Calculations on TaNbRh$_6$ (P4/mmm, no. 123) with PW91 yield a calculated band gap of 0.00 eV.
With DFT-PBEsol, we obtain for Pd$_2$GaAl$_3$ (Fmm2, no. 42) a calculated band gap of 0.00 eV.
Calculations on LuGa$_2$AlO$_6$ (Cm, no. 8) with HSE06@PBE yield a calculated band gap of 4.32 eV.
With HSEsol, we obtain for titanium orthosilicate (TiSiO$_4$) (C2, no. 5) (+4.5% uniaxial strain along [001], other dimensions held) a calculated band gap of 5.20 eV.
With DFT-PBE, we obtain for SnSiO4 (P-421m) a calculated band gap of 1.73 eV.
In experiments on unstrained ZnS (zincblende, F-43m), the band gap is 3.8 eV (direct). With MS2, we obtain for zinc blende ZnS (F$\bar{4}$3m, no. 216) (-0.5% biaxial strain in the (111) plane) a calculated band gap of 2.51 eV.
Calculations on Ga2AlSb2As (P3m1) with GW (G₀W₀@PBE) yield a calculated band gap of 0.84 eV.
With DFT-PBEsol, we obtain for a 2D sheet of tungsten ditelluride (WTe$_2$) (-3% uniaxial strain along a shortest lattice vector) a calculated band gap of 1.15 eV.
With DFT (LDA), we obtain for La2Ag2Ge3O10 (I4/mmm) a calculated band gap of 0.37 eV.
When C (Fd-3m) is measured, the band gap is 5.4 eV (diamond, 300 K). Calculations on cubic diamond (carbon) with DFT-PBE yield a calculated band gap of 4.14 eV.
Calculations on NbW$_3$O$_8$ (C222, no. 21) with DFT-PBEsol yield a calculated band gap of 0.00 eV.
Calculations on PtAg$_6$CuAl$_8$ (Pmmm, no. 47) with DFT (LDA) yield a calculated band gap of 0.00 eV.
With DFT (LDA), we obtain for SnSiC$_2$ (P$\bar{4}$m2, no. 115) (+0.5% biaxial strain in the (100) plane) a calculated band gap of 1.06 eV.
With DFT (LDA), we obtain for η-AuSn$_4$ (Ccce, no. 68) (+0.75% biaxial strain in the (010) plane) a calculated band gap of 0.00 eV.
When Co2Si (Pnma) at ambient pressure is measured, the band gap is 0 eV (metallic, no gap). Calculations on dicobalt silicide (Co$_2$Si) (P$\bar{6}$2m, no. 189) (at 5 GPa) with PBE+rVV10L yield a calculated band gap of 0.00 eV.
With HSE06@PBE, we obtain for alpha-Ga$_4$GeO$_8$ a calculated band gap of 4.08 eV.
With HSE06@PBE, we obtain for cubic calcium zirconate (on the lattice of SrZrO3) a calculated band gap of 5.11 eV.
In the lab, unstrained MgSiAs2 (I-42d) shows an optical gap of 1.83 eV (at an unstated temperature). With DFT-PBEsol, we obtain for magnesium silicon arsenide (MgSiAs$_2$) (R$\bar{3}$m, no. 166) (+2% biaxial strain in the (0001) plane) a calculated band gap of 0.00 eV.
Calculations on SnCdO$_2$ (Imma, no. 74) with DFT (LDA) yield a calculated band gap of 0.36 eV.
With DFT-HSE06, we obtain for Ba2HfPbO6 (P4/mmm) (+2.4% uniaxial strain along [001]) a calculated band gap of 1.29 eV.
Calculations on Pd$_3$AgCu$_2$Sn$_2$ (Pm, no. 6) (+1.6% biaxial strain in the (001) plane) with DFT (LDA) yield a calculated band gap of 0.00 eV.
With PBE0, we obtain for Sr2BiTaO6 (Pmm2) a calculated band gap of 3.37 eV.
With HSE06@PBE, we obtain for Hf$_2$ZrGeO$_8$ (P2/m, no. 10) (-0.5% biaxial strain in the (001) plane) a calculated band gap of 4.44 eV.
When Mg3As2 (cubic, Ia-3) is measured, the band gap is 2.6 eV. Calculations on β-magnesium arsenide with DFT-HSE06 yield a calculated band gap of 1.51 eV.